DFT results

orthorhombic Ga<sub>2</sub>AlP<sub>3</sub> (Imm2, No. 44), under 8 GPa pressure
functional: r2SCAN
bulk modulus B<sub>0</sub>: 122 GPa

orthorhombic Ni<sub>5</sub>CoFe<sub>2</sub> (Pmmm, No. 47)
functional: SevenNet-0 (machine-learned potential)
bulk modulus B<sub>0</sub>: 168 GPa

Ga4PAs3 (Pmm2)
functional: GFN1-xTB (tight binding)
bulk modulus B<sub>0</sub>: 60 GPa

vulcanite CuTe (Pmmn)
functional: r²SCAN+D3(BJ)
bulk modulus B<sub>0</sub>: 33 GPa

monoclinic ordered AlP<sub>0.8</sub>As<sub>0.2</sub> (Cm, No. 8)
functional: GFN1-xTB (tight binding)
bulk modulus B<sub>0</sub>: 69 GPa

GeHf2N4 (Pm)
functional: PET-OMat-S (machine-learned potential)
bulk modulus B<sub>0</sub>: 121 GPa

rhombohedral ordered Sn<sub>0.5</sub>Ge<sub>0.2</sub>Si<sub>0.3</sub> (R3m, No. 160)
functional: PET-MAD-S 1.6 (machine-learned potential)
bulk modulus B<sub>0</sub>: 53 GPa

monoclinic ordered SnGe<sub>0.5</sub>Si<sub>1.5</sub>N<sub>4</sub> (Pm, No. 6)
functional: SevenNet-l3i5 (machine-learned potential)
bulk modulus B<sub>0</sub>: 164 GPa

hexagonal PbGe<sub>2</sub>C (P-6m2, No. 187)
functional: PET-OMAD-S (machine-learned potential)
bulk modulus B<sub>0</sub>: 68 GPa

trigonal CdPb<sub>2</sub>Se<sub>3</sub> (P-3m1, No. 164)
functional: PET-MAD-S 1.6 (machine-learned potential)
bulk modulus B<sub>0</sub>: 54 GPa

cubic AgLiSe (F-43m, No. 216), fixed LiAgS cell
functional: PBEsol
bulk modulus B<sub>0</sub>: 93 GPa

monoclinic SiGeP<sub>2</sub>O (P2<sub>1</sub>, No. 4)
functional: SevenNet-l3i5 (machine-learned potential)
bulk modulus B<sub>0</sub>: 24 GPa

cubic GaP
functional: PBE+D3
bulk modulus B<sub>0</sub>: 79 GPa
experiment: bulk modulus 91.43 GPa

LiInTe2 (R3m)
functional: PBE
bulk modulus B<sub>0</sub>: 26 GPa

trigonal Ga<sub>2</sub>NAs (P3m1, No. 156), fixed Ga<sub>2</sub>NP cell
functional: MACE-MPA-0 (machine-learned potential)
bulk modulus B<sub>0</sub>: 100 GPa

wurtzite AlSb (P6<sub>3</sub>mc, No. 186)
functional: PW91
bulk modulus B<sub>0</sub>: 49 GPa
experiment: AlSb (sphalerite, F-43m): bulk modulus 59.3 GPa (300 K, from elastic constants, ultrasonic wave propagation)

cubic InF<sub>3</sub> (Pm-3m, No. 221)
functional: r²SCAN+SOC
bulk modulus B<sub>0</sub>: 97 GPa

tetragonal NbScSr<sub>2</sub>O<sub>6</sub> (P4/mmm, No. 123)
functional: MACE-MPA-0 (machine-learned potential)
bulk modulus B<sub>0</sub>: 147 GPa

rhombohedral Zr<sub>3</sub>Si<sub>3</sub>N<sub>8</sub> (R3, No. 146)
functional: PET-OMat-S (machine-learned potential)
bulk modulus B<sub>0</sub>: 149 GPa

monoclinic ordered In<sub>0.6</sub>Ga<sub>0.4</sub> (C2/m, No. 12)
functional: MACE-MPA-0 (machine-learned potential)
remark: doubtful
bulk modulus B<sub>0</sub>: 40 GPa

beta-brass (ZnCu)
functional: PBEsol
bulk modulus B<sub>0</sub>: 142 GPa
experiment: bulk modulus 116.1 GPa (298 K, adiabatic, from single-crystal elastic constants, ultrasonic)

monoclinic Ga<sub>2</sub>SrO<sub>4</sub> (Cc, No. 9)
functional: MACE-MPA-0 (machine-learned potential)
bulk modulus B<sub>0</sub>: 65 GPa

tetragonal Al<sub>2</sub>Cu<sub>3</sub>Ni<sub>3</sub> (P-4m2, No. 115)
functional: EAM (force field)
bulk modulus B<sub>0</sub>: 62 GPa

tetragonal AlNiLa<sub>2</sub>O<sub>6</sub> (P4/mmm, No. 123)
functional: PET-OMat-S (machine-learned potential)
bulk modulus B<sub>0</sub>: 174 GPa

trigonal Sn<sub>3</sub>S<sub>2</sub>Se (P-3m1, No. 164), fixed Pb<sub>3</sub>S<sub>2</sub>Se cell
functional: MACE-MPA-0 (machine-learned potential)
bulk modulus B<sub>0</sub>: 36 GPa

In6P3As2Sb (P-4m2)
functional: PBEsol
bulk modulus B<sub>0</sub>: 58 GPa

rock-salt LaTe (Fm-3m, No. 225)
functional: MACE-MPA-0 (machine-learned potential)
bulk modulus B<sub>0</sub>: 55 GPa
experiment: bulk modulus 55 GPa

monoclinic ZrSiC<sub>2</sub> (Cm, No. 8)
functional: PET-MAD-S 1.6 (machine-learned potential)
bulk modulus B<sub>0</sub>: 179 GPa

orthorhombic Ga<sub>2</sub>Ru (Fddd, No. 70), fixed RuAl<sub>2</sub> cell
functional: r2SCAN
bulk modulus B<sub>0</sub>: 196 GPa

cubic ZrMnF<sub>6</sub>
functional: PBE
bulk modulus B<sub>0</sub>: 70 GPa

tetragonal Hf<sub>2</sub>CN (P4/mmm, No. 123), fixed Ti<sub>2</sub>CN cell
functional: PBE
bulk modulus B<sub>0</sub>: 548 GPa

CsCl-type RuV
functional: r2SCAN
bulk modulus B<sub>0</sub>: 265 GPa